With r2SCAN+SOC, we obtain for a neutral Ir-on-Pt antisite (Ir_Pt) (site 2 of 3) in monoclinic IrPt3Ge4 [#6] (32 atoms per supercell) a density of states within about 0.4 eV of the Fermi energy of 0.254 states/eV per atom.

Calculations on the tetragonal CsCuBr3 (100) surface [#139] (14.6 Å slab) with PBEsol yield an electron affinity of 5.7 eV.

Calculations on Hf replacing Nb (Hf_Nb) in orthorhombic Ti3NbGe8 [#21] (on 1 of 4 sublattice sites) with r²SCAN yield an energy of substitution of -0.2 eV.

With SCAN+rVV10, we obtain for a neutral vacant Sn site (Va_Sn) (6-fold site) in rhombohedral Sn2Ge3SiN8 [#160] (28-atom host supercell, chemical potentials taken from the elemental phases) (remark: doubtful: it includes the strain energy of another functional's geometry) an E_form of 6.4 eV.

Calculations on monoclinic Cd4HgS3Se2 [#8] with r²SCAN yield a unit cell dimension a of 7.348 Å, a b-axis lattice constant of 4.242 Å and a unit-cell edge length c of 17.48 Å.

Calculations on a neutral In-on-Al antisite (In_Al) (site 1 of 2) in orthorhombic In4GaAl3Sb8 [#42] (32 atoms per supercell) with HSE12 yield a computed width of the largest electronic gap close to E_F of 1.135 eV and a computed energy gap between occupied and unoccupied states of 1.135 eV.

Calculations on CsRbScAgF6 [R3] with HSE06 yield a formation energy per atom of -3.1 eV/atom.

With PBEsol, we obtain for the tetragonal ordered W1.5Mo0.5Cr (110) surface [#123] (6.5 Å slab) a density of states within about 0.2 eV of the Fermi energy of 0.962 states/eV per atom.

Calculations on Co substituting for Si in BaZnAlSi2 [I-4m2] (25% Co) with r²SCAN yield a density of states within about 0.4 eV of the Fermi energy of 0.428 states/eV per atom.

With HSE06, we obtain for Cu replacing Fe (Cu_Fe) (site 2 of 2) in rhombohedral Mn3Fe4 [#146] (on 1 of 20 sublattice sites) a density of states within about 0.4 eV of the Fermi energy of 0.411 states/eV per atom, a spin polarization near E_F of -36.81 %, a total spin magnetic moment of the cell of 112.6 μB and a largest atomic spin magnetic moment of 3.958 μB.

With LDA, we obtain for a nanosheet of tetragonal FeCuO [#129] (layer count 2) (remark: not the ground state) a net magnetic moment μ of 1.0 μB per atom.

With r²SCAN, we obtain for the orthorhombic CaPtAl (010) surface [#57] (15.1 Å slab) an E_surf of 1.4 J m-2.

With v2-sregTM, we obtain for Y2Ir3CoGa4 [P-4m2] a density of states within about 0.4 eV of the Fermi energy of 0.507 states/eV per atom.

Calculations on tetragonal Cu2AgInTiSe4 [#111] with r²SCAN yield an effective mass of electrons of 0.79 m₀.

With HSE06, we obtain for the rhombohedral LaTlSeTe (11-20) surface [#160] (4.5 Å slab) a computed bandgap of 2.8 eV.

With r²SCAN, we obtain for Ta replacing Ca (Ta_Ca) (14-fold site) in hexagonal Ca5As3 [#193] (on 1 of 20 sublattice sites) a unit cell dimension a of 8.463 Å, a unit-cell edge length c of 6.649 Å, a mean dopant-site bond length (CN = 14) of 3.234 Å and a relative change in volume per atom of -3.078 %.

Calculations on the rhombohedral Ti2Cr2C3N (11-20) surface [#166] (5.9 Å slab) with HSE06 yield a density of states within about 0.2 eV of the Fermi energy of 0.261 states/eV per atom.

Calculations on the cubic RuSeTe (001) surface [#198] (12.3 Å slab) with HSE06 yield a mean nearest-neighbour distance of 2.500 Å, a slab thickness between the outermost nuclei of 10.79 Å and a shortest interatomic contact of 2.378 Å.

With r²SCAN, we obtain for a neutral vacant Pd site (Va_Pd) in tetragonal LaPdGaN [#129] (32 atoms per supercell) an average nearest-neighbor outward relaxation at the defect site of -0.063 Å and a displacement d_max of the most displaced host atom of 0.069 Å.

Calculations on Nb replacing Ta (Nb_Ta) in tetragonal HfZrTa2Ge2 [#107] (on 1 of 10 sublattice sites) with rev-vdW-DF2 yield a density of states within about 0.4 eV of the Fermi energy of 0.496 states/eV per atom.

With HISS, we obtain for the monoclinic V2CuGa (010) surface [#11] (6.2 Å slab) a density of states within about 0.2 eV of the Fermi energy of 0.483 states/eV per atom.

Calculations on the monoclinic Sr2ZnGa2 (010) surface [#12] (9.4 Å slab) with MACE-MPA-0 (machine-learned potential) yield an E_surf of 0.6 J m-2.

Calculations on L12 Fe3Al with HSE03 yield a net magnetic moment μ of 2.1 μB per atom. Measurements on Fe3Al (Fm-3m) find a saturation moment per atom of 1.3 μB.

Calculations on Li replacing Zn (Li_Zn) in hexagonal KZnSb [#187] (on 1 of 8 sublattice sites) with HSE12s (remark: doubtful) yield a computed width of the largest electronic gap close to E_F of 1.087 eV, a total spin magnetic moment of the cell of 0.000 μB and a largest atomic spin magnetic moment of 0.000 μB.

Calculations on Ba2C2Br [C2/c] with TM (remark: doubtful: the average over energy may be far from the value at the Fermi level itself, and can even change the other way) yield a density of states within about 0.4 eV of the Fermi energy of 0.364 states/eV per atom.

Calculations on O replacing N (O_N) in orthorhombic Zn2NBr [#33] (on 1 of 8 sublattice sites) with r²SCAN yield a unit cell dimension a of 6.241 Å, a b-axis lattice constant of 7.639 Å, a unit-cell edge length c of 6.082 Å, a mean dopant-site bond length (CN = 4) of 1.982 Å and a relative change in volume per atom of 0.486 %.

With r²SCAN, we obtain for rhombohedral MgLaSc2Pd4 [#166] a formation energy per atom of -0.8 eV/atom.

With optB88-vdW, we obtain for the tetragonal Y4SiGeS2 (100) surface [#119] (8.5 Å slab) a computed bandgap of 0.0 eV.

Calculations on Sn replacing vanadium (Sn_V) in monoclinic CaV2O6 [#12] (on 1 of 6 sublattice sites) with revTPSS yield a total spin magnetic moment of the cell of 1 μB and a largest atomic spin magnetic moment of 0.699 μB.

Calculations on hexagonal BaAgBi [#187] with PBEsol yield a V/N of 32 Å3/atom. Measurements on BaAgBi (P63/mmc) find a volume of 32.17 Å³/atom (293 K, diffraction).

With rVV10, we obtain for monoclinic ZrTi2Sn2Se10 [#12] a wavenumber of the lowest-lying optical phonon at the Brillouin zone centre (negative if imaginary) of -92.56 cm^-1.

With TM, we obtain for the tetragonal SrMg2AuGa (100) surface [#107] (6.6 Å slab) a density of states within about 0.2 eV of the Fermi energy of 0.642 states/eV per atom.